Computed values

K2RbSc3Te6 in Cm, monoclinic by AK13 -> average high-frequency dielectric constant 6.122, static refractive index n(0) averaged over directions 2.474
TlBiS2 in R-3m, at 0.5 GPa by DFT (r2SCAN) (remark: doubtful) -> average high-frequency dielectric constant 12.74, average κ_L at room temperature 1.150 W m⁻¹ K⁻¹, basal-plane (⊥ c) lattice thermal conductivity at room temperature 1.279 W m⁻¹ K⁻¹, c-axis phonon thermal conductivity κ_ph at room temperature 0.892 W m⁻¹ K⁻¹, lattice thermal conductivity (κ_xx + κ_yy + κ_zz)/3 at room temperature with one isotope per element 1.151 W m⁻¹ K⁻¹, static refractive index n(0) averaged over directions 3.570; vs observed: TlBiS2 (R-3m) at ambient pressure: thermal conductivity = 0.875 W/(m K) (300 K)
Cd3Al2Se6 in R3, rhombohedral by DFT (r2SCAN) -> average high-frequency dielectric constant 5.612, static refractive index n(0) averaged over directions 2.369
Na5LiTePo2 in Imm2 by DFT (r2SCAN) -> average high-frequency dielectric constant 4.411, static refractive index n(0) averaged over directions 2.100
PbTi2SnO6 in Amm2, orthorhombic by DFT-LDA (remark: doubtful) -> average high-frequency dielectric constant 6.519, static refractive index n(0) averaged over directions 2.553
BaCaGe4O10 in P1, triclinic by DFT (PBEsol) -> average high-frequency dielectric constant 4.057, static refractive index n(0) averaged over directions 2.014
As2O3 in P31c, at 2.5 GPa by r2SCAN+D3(BJ) -> average high-frequency dielectric constant 4.456, static refractive index n(0) averaged over directions 2.111, signed birefringence (n_ε − n_ω) 0.260; vs observed: As2O3 (claudetite, P21/c) at ambient pressure: size of the birefringence = 0.14 (greatest minus least index); As2O3 (phase not stated) at ambient pressure: refractive index = 1.755 (single crystal, at 589 nm)
KBa2BiO5 in Immm, orthorhombic, -2% biaxial strain in the (010) plane by DFT (r2SCAN) -> average high-frequency dielectric constant 3.896, static refractive index n(0) averaged over directions 1.974
Pb2CdS2Se in Cm, monoclinic, +2% biaxial strain in the (001) plane by DFT (PBEsol) (remark: doubtful) -> average high-frequency dielectric constant 13.87, static refractive index n(0) averaged over directions 3.724
K2CaPbO4 in P2/m, monoclinic by EV93 -> average high-frequency dielectric constant 3.780, static refractive index n(0) averaged over directions 1.944
ordered Sr0.25Ca0.75Te in Cmmm, orthorhombic by DFT (PBEsol) -> average high-frequency dielectric constant 6.702, static refractive index n(0) averaged over directions 2.589
HfPb2GeO8 in Cmm2, on the lattice of HfSn2GeO8 by DFT (PBEsol) (remark: doubtful) -> average high-frequency dielectric constant 5.606, static refractive index n(0) averaged over directions 2.368